Computed values

1. Au4 Ba1 Mg6 (space group #187): PET-OMAD-S (machine-learned potential) enthalpy of formation -0.53 eV per atom
2. Al6 Cu2 Ni1 Pt1 (space group #8): PET-OMat-S (machine-learned potential) enthalpy of formation -0.52 eV per atom
3. C1 Co1 Fe1 Ge2 La2 (space group #8): r²SCAN (remark: doubtful: it includes the strain energy of another functional's geometry) enthalpy of formation -0.55 eV per atom
4. Zr3TiTa6Si8 (space group P1): r2SCAN+SOC (remark: doubtful: it includes the strain energy of another functional's geometry) enthalpy of formation -0.82 eV per atom
5. Mo1 Nb1 S4 (space group #59), free-standing 2D crystal, 1 monolayer: MS-PBEl (remark: doubtful: it includes the strain energy of another functional's geometry) enthalpy of formation -0.90 eV per atom
6. Ba1 O3 Pd1 (space group #12): r²SCAN enthalpy of formation -1.70 eV per atom
7. Ag1 Se5 Sn4 (space group #87): PBEsol enthalpy of formation -0.37 eV per atom
8. In4 Rh1 Sc5 (space group #123): PBEsol enthalpy of formation -0.60 eV per atom
9. Al5 Ti1 (space group #65): LDA (remark: doubtful: it includes the strain energy of another functional's geometry) enthalpy of formation -0.22 eV per atom
10. Ge3 Ni2 Si1 Ti1 V1 (space group #12): MACE-MPA-0 (machine-learned potential) enthalpy of formation -0.30 eV per atom
11. As2 B1 Cs3 (space group #15): PET-MAD-S 1.6 (machine-learned potential) enthalpy of formation -0.55 eV per atom
12. As1 Bi3 S6 (space group #36): HSE06 enthalpy of formation -0.23 eV per atom
13. CaIr2SiGe (space group I4mm): r²SCAN enthalpy of formation -0.90 eV per atom
14. Ag3 Ga2 Zn3 (space group #12): r2SCAN+SOC (remark: doubtful: it includes the strain energy of another functional's geometry) enthalpy of formation 0.02 eV per atom
15. Cd1 Cu1 Mg2 Si2 Ti1 Zn2 (space group #38): SG4 enthalpy of formation -0.18 eV per atom
16. In1 Sb1 Te2 (space group #160): r²SCAN enthalpy of formation -0.17 eV per atom
17. S4 Ta1 W1 (space group #51): rVV10 enthalpy of formation -1.02 eV per atom
18. Fe1 P1 Zr1 (space group #62): r²SCAN enthalpy of formation -0.96 eV per atom
19. S3 Ta2 Te3 W1 (space group #8): PET-MAD-S 1.6 (machine-learned potential) (remark: doubtful: it includes the strain energy of another functional's geometry) enthalpy of formation -0.67 eV per atom
20. Bi1 Hf1 Sb1 Zr1 (space group #164): PET-OMAD-S (machine-learned potential) enthalpy of formation -0.43 eV per atom
21. Hf3ZrCo4Ni4Zn4 (space group P-43m): r2SCAN+rVV10 enthalpy of formation -0.29 eV per atom
22. Bi1 Ca2 F1 (space group #14): SevenNet-l3i5 (machine-learned potential) enthalpy of formation -1.98 eV per atom
23. Cs1 Nb1 Se2 Te2 Tl2 (space group #42): PBEsol enthalpy of formation -0.59 eV per atom
24. Ga3 Nb5 (space group #140): HSE06 (remark: doubtful: it includes the strain energy of another functional's geometry) enthalpy of formation -0.44 eV per atom; vs experimental value: formation enthalpy -212 kJ/mol (give or take 0.018, by direct synthesis calorimetry)
25. As1 In2 P1 (space group #31): MACE-MPA-0+D3(BJ) (machine-learned potential) enthalpy of formation -0.18 eV per atom
26. Ge3 Mo1 Si1 W1 (space group #8): r2SCAN+SOC (remark: doubtful: it includes the strain energy of another functional's geometry) enthalpy of formation -0.06 eV per atom
27. Bi2 In1 O6 Sc1 (space group #146): BLYP (remark: doubtful: it includes the strain energy of another functional's geometry) enthalpy of formation -1.90 eV per atom
28. AlIn4NAs3Sb (space group Cm): r²SCAN enthalpy of formation -0.22 eV per atom
29. LuScCl4Br2 (space group C2): SCAN (remark: doubtful: it includes the strain energy of another functional's geometry) enthalpy of formation -2.40 eV per atom
30. Ag2 Se1 Sn1 Te2 (space group #36): r²SCAN enthalpy of formation -0.19 eV per atom
31. Ga4 Mg1 Se6 Te2 Zn1 (space group #5): SCAN (remark: doubtful: it includes the strain energy of another functional's geometry) enthalpy of formation -0.68 eV per atom
32. ramsdellite TiO2: PBEsol enthalpy of formation -3.11 eV per atom; vs experimental value: TiO2 (rutile, P42/mnm): formation enthalpy -220.1 kcal/mol